Simulation summary

1. InGaAl4As6 [Pm], neutral Ga-on-Al antisite (site 2 of 4), 24-atom cell: r²SCAN computed largest energy gap near the Fermi level 1.397 eV, computed energy separation between the highest filled and lowest empty states 1.397 eV
2. Ge₂VF₈ [C2/m, no. 12], neutral interstitial Li atom, 33-atom simulation cell: r2SCANh (remark: doubtful) computed largest energy gap near the Fermi level 1.325 eV
3. Pb₆SnS₃Se₄ [P1, no. 1], neutral antisite Se on the S sublattice (next to 4 Pb and 2 Sn), 28-atom simulation cell: HSE computed largest energy gap near the Fermi level 0.407 eV, computed energy separation between the highest filled and lowest empty states 0.407 eV
4. Cd₂HgS₃ [P6₃mc, no. 186], In dopant on a Cd site (site 2 of 2), substitution level 1/12: HSE computed largest energy gap near the Fermi level 1.090 eV, computed energy separation between the highest filled and lowest empty states 0.000 eV
5. YTaN2O [Pmc21]: DD-RSH-CAM+SOC computed largest energy gap near the Fermi level 2.626 eV, computed energy separation between the highest filled and lowest empty states 2.626 eV [experiment: YTaN2O (alloy, Pnma): band gap 2.1 eV (diffuse reflectance)]
6. KGaPH [P3m1, no. 156], N dopant on a P site, substitution level 1/9: r2SCANh computed largest energy gap near the Fermi level 2.265 eV, computed energy separation between the highest filled and lowest empty states 2.265 eV
7. KNa₂Au₃P₂ [R3̄m, no. 166], As dopant on a P site, substitution level 1/16: AM05 computed largest energy gap near the Fermi level 0.417 eV, computed energy separation between the highest filled and lowest empty states 0.417 eV
8. CdS [Cm, no. 8]: r²SCAN computed largest energy gap near the Fermi level 1.570 eV, computed energy separation between the highest filled and lowest empty states 1.570 eV [experiment: CdS (P63mc): band gap 2.4 eV (bulk)]